Computed values

chalcopyrite silver aluminum diselenide [I-42d, #122]
functional: DFT-PBEsol
mean atomic volume: 24.1 A^3/atom
lab value: volume 23.83 Å³/atom (diffraction)

Y2Cr2C3 [C2/m, #12], +1% equibiaxial strain in (001)
functional: DFT-r2SCAN
mean atomic volume: 13.5 A^3/atom

C6H6S6 [P21/c, #14], uniaxial strain ε = +2.4% along [010]
functional: r²SCAN+D4
mean atomic volume: 13.6 A^3/atom
lab value: unstrained C6H6S6 (P21/c): volume 14.51 Å³/atom (293 K, diffraction)

RbNaZnSe2 [C2/c, #15]
functional: MACE-MPA-0 (machine-learned potential)
mean atomic volume: 29.8 A^3/atom

C2H2N4O12 [P21/c, #14], +2.4% equibiaxial strain in (010)
functional: rVV10
mean atomic volume: 11.6 A^3/atom
lab value: unstrained C2H2N4O12 (P21/c): volume 11.43 Å³/atom (173 K, diffraction)

Cs3MoO3F3 [R3, #146]
functional: DFT-r2SCAN
mean atomic volume: 21.6 A^3/atom

LaAgIn5 [P4/mmm, #123]
functional: SevenNet-0 (machine-learned potential)
mean atomic volume: 26.3 A^3/atom

ordered In0.875Al0.125N [Cm, #8], under 8 GPa pressure
functional: DFT-r2SCAN
mean atomic volume: 14.2 A^3/atom